| Formula | Space group | Case | Method | Remark | Result | experimental value |
|---|---|---|---|---|---|---|
| ZrSnS$_4$ | - | two-dimensional crystal | DFT-LDA | - | calculated band gap 0.17 eV | - |
| bcc Sb | - | - | DFT (PBE) | doubtful | mean Fermi velocity 13.92 10⁵ m/s; energy relative to the Pm-3m structure 169.1 meV/atom | - |
| Pd$_3$Ni$_4$Ge$_4$Si | I4mm | +2% (001) biaxial strain | DFT (PBEsol) | - | volume 13.8 Å³/atom | - |
| ordered Hf$_{0.5}$Zr$_{0.5}$NBr | - | two-dimensional crystal, uniaxial strain ε$_{yy}$ = +3%, y in-plane and ⊥ shortest lattice vector | DFT-LDA | - | mean distance to the nearest neighbour 2.348 Å; height between the outermost atoms 6.407 Å; shortest distance from Br to its first shell of neighbours 2.815 Å; longest distance from Br to its first shell of neighbours 3.185 Å; transverse strain in the plane -1.175 % | - |
| Mn$_3$Sn | P6$_3$/mmc | - | DFT (PBE) | - | volume 13.9 Å³/atom | volume = 15.77 Å³/atom (diffraction) |
| W$_3$Ta$_3$PtAg | Pmmm | (001) plane strained biaxially by -2.25%, remaining dimensions unchanged | r2SCAN meta-GGA | - | density of states within about 0.2 eV of the Fermi level 0.728 states/eV per atom; mean in-plane stress, positive in tension -14.16 GPa | - |
| Hg$_6$Se$_3$TeS$_2$ | P2 | - | r2SCAN meta-GGA | - | volume 27.5 Å³/atom | - |
| PdSn$_4$ | Ccce | -2.25% (100) biaxial strain | DFT (PBE) | - | volume 24.3 Å³/atom | unstrained PdSn4 (Ccce): volume = 23.55 Å³/atom (diffraction) |